## rhombohedral Al3Mg3N5 (R3m)
HSE06 results
volume: 11.1 Å³/atom

## monoclinic C3Nb6Te5 (Cm)
PBE results
volume: 22.0 Å³/atom

## trigonal CsMo3O8 (P-3m1)
r²SCAN+U results
volume: 19.8 Å³/atom

## tetragonal Cl5GaTl4 (I4)
PBE results
volume: 33.9 Å³/atom

## Sr2ScP2Cl (P-3m1), no spin
r²SCAN results
volume: 25.5 Å³/atom

## CdCl2-type CdBr2 (R-3m)
r²SCAN+D4 results
volume: 29.3 Å³/atom

## trigonal Mg3Nb6O11 (P-3m1), no spin
PBE results
volume: 12.1 Å³/atom
expt.: Mg3Nb6O11 (P-3m1): volume = 11.80 Å³/atom (diffraction)

## hexagonal ILi
r²SCAN+rVV10 results
volume: 32.1 Å³/atom
expt.: ILi (Fm-3m): volume = 27.00 Å³/atom (diffraction)

## tetragonal BaO4W (I4_1/amd)
r²SCAN results
volume: 19.3 Å³/atom

## tetragonal CdGeRh2 (I4/mmm)
r²SCAN results
volume: 15.0 Å³/atom

## Li3PO2F4 (Ama2)
HSE06 results
volume: 12.5 Å³/atom

## rhombohedral CrH4Rb (R3m)
r²SCAN results
volume: 17.1 Å³/atom

## monoclinic Cl6TaTl (C2/c)
rev-vdW-DF2 results
volume: 26.3 Å³/atom

## orthorhombic O2Te (Fdd2)
r²SCAN results
volume: 16.0 Å³/atom
expt.: O2Te (P41212): volume = 14.66 Å³/atom (diffraction)

## trigonal AsLaO6Pt (P312)
r²SCAN results
volume: 13.0 Å³/atom

## CoFe5O8 (C2/m)
r²SCAN+U results
volume: 10.7 Å³/atom

## orthorhombic Cs2Hg3Se4 (Ibam)
PBE results
volume: 34.8 Å³/atom

## orthorhombic CuF4Na (Cmc2_1)
r²SCAN+rVV10 results
volume: 12.1 Å³/atom

## S4I (C2/c)
r²SCAN+D4 results
volume: 31.2 Å³/atom

## Mn3CoNi2Sb3 (P3m1)
r²SCAN results
volume: 16.9 Å³/atom

## monoclinic Ni2Os3W (P2_1/m)
PBE results
volume: 13.4 Å³/atom

## K2PtH4 (P42/mnm)
r²SCAN results
volume: 18.1 Å³/atom

## double perovskite F6InNaRb2
PBE0 results
volume: 16.7 Å³/atom

## trigonal HNiO2 (P-3m1)
r²SCAN+U results
volume: 8.5 Å³/atom

## trigonal O2RbSc (P-3m1)
HSE06 results
volume: 14.8 Å³/atom
expt.: O2RbSc (P63/mmc): volume = 14.63 Å³/atom (diffraction)

## MnZrBr6 (P-31c)
r²SCAN+U+rVV10 results
volume: 30.0 Å³/atom

## orthorhombic CsO4RhSn (Pmmn)
r²SCAN+rVV10 results
volume: 16.7 Å³/atom

## triclinic Ag4Cr3K2O12 (P1)
r²SCAN+U results
volume: 15.8 Å³/atom

## cubic Br3CaRb
r²SCAN+rVV10 results
volume: 35.7 Å³/atom

## orthorhombic CdCl4Li2 (Imma)
r²SCAN+rVV10 results
volume: 21.1 Å³/atom

## rhombohedral PbTe2Tl2 (R-3m)
r²SCAN+rVV10 results
volume: 36.0 Å³/atom

## rhombohedral Cl6CsRu (R-3)
r²SCAN+rVV10 results
volume: 26.9 Å³/atom